Q: What does GGA-PBEsol give for tetragonal ScBaLiAs2 (space group I-4m2, no. 119)?
A: The average volume per atom is 24.3 A^3/atom.

Task: estimate the HSEsol result for Mg6Ir2Au (space group P-3m1).
Answer: average volume per atom 16.5 A^3/atom

Q: What does r²SCAN give for monoclinic OsRbCsO2F4 (space group Cm, no. 8)?
A: The average volume per atom is 17.7 A^3/atom.

Task: estimate the SCAN result for Ba3ZnO (space group Pm-3m).
Answer: average volume per atom 32.3 A^3/atom

Task: estimate the r2SCAN+D3(BJ) result for trigonal Sn2SiS2Se4 (space group P3m1, no. 156) (at 3 gigapascals).
Answer: average volume per atom 21.8 A^3/atom

Q: What does rVV10 give for trigonal Sn3STe5 (space group P3m1, no. 156)?
A: The average volume per atom is 30.9 A^3/atom.

Task: estimate the GFN1-xTB (tight binding) result for tetragonal TiSi4C5 (space group I-4, no. 82) (+3.6% equibiaxial strain in (001)).
Answer: average volume per atom 11.7 A^3/atom

Q: What does MS1 give for orthorhombic Ni2Nb (space group Immm, no. 71) (+2.4% equibiaxial strain in (001))?
A: The average volume per atom is 13.1 A^3/atom.

Q: What does revTPSS give for B1 zirconium nitride?
A: The average volume per atom is 12.0 A^3/atom.
Experimentally, it has a volume of 11.99 Å³/atom (diffraction).

Task: estimate the r²SCAN result for SrAg2Ga (space group R-3m) (-1.6% uniaxial strain along [1-100]).
Answer: average volume per atom 24.3 A^3/atom

Task: estimate the PET-OMat-S (machine-learned potential) result for cubic Nb2Ti6CN (space group Fm-3m, no. 225).
Answer: average volume per atom 14.9 A^3/atom

Q: What does N12 give for tetragonal ZnK2SiTe4 (space group I-42m, no. 121)?
A: The average volume per atom is 31.5 A^3/atom.

Task: estimate the GGA-PBEsol result for triclinic Ag2TlCsBr3Cl (space group P1, no. 1).
Answer: average volume per atom 33.4 A^3/atom

Q: What does OFR2 give for MoPt2 (space group Immm) (-0.8% biaxial strain in the (100) plane)?
A: The average volume per atom is 14.8 A^3/atom.
Measurements on unstrained MoPt2 (Immm) find a volume of 15.06 Å³/atom (diffraction).

Task: estimate the rVV10 result for monoclinic TiZr2SSe5 (space group Cm, no. 8) (at 2 gigapascals).
Answer: average volume per atom 23.2 A^3/atom

Task: estimate the mBEEF result for Ti3In (space group Pm-3n).
Answer: average volume per atom 17.8 A^3/atom

Task: estimate the PET-OMAD-S (machine-learned potential) result for tetragonal Al4CN2O (space group I-42m, no. 121) (at 3 gigapascals).
Answer: average volume per atom 10.7 A^3/atom

Q: What does r2SCAN-L give for orthorhombic MgSi (space group Pnma, no. 62)?
A: The average volume per atom is 18.6 A^3/atom.

Task: estimate the PET-OMAD-S (machine-learned potential) result for Cd3Hg2SSe4 (space group R3m).
Answer: average volume per atom 27.7 A^3/atom

Task: estimate the PET-OMAD-S (machine-learned potential) result for trigonal Hf2CN4 (space group P-3m1, no. 164).
Answer: average volume per atom 12.1 A^3/atom

Task: estimate the r²SCAN result for cubic silicon (Si) (space group Ia-3, no. 206).
Answer: average volume per atom 18.3 A^3/atom
Experimentally, it has a volume of 18.26 Å³/atom (diffraction).

Task: estimate the r²SCAN result for FeSi-type ruthenium monosilicide (space group P213, no. 198).
Answer: average volume per atom 13.0 A^3/atom

Q: What does DFT-LDA give for rhombohedral cesium (Cs) (space group R-3m, no. 166)?
A: The average volume per atom is 96.2 A^3/atom.
Measurements on Cs (Im-3m) find a volume of 111.66 Å³/atom (78 K, diffraction).

Task: estimate the MACE-MPA-0 (machine-learned potential) result for monoclinic HfGe3O8 (space group Pm, no. 6).
Answer: average volume per atom 15.1 A^3/atom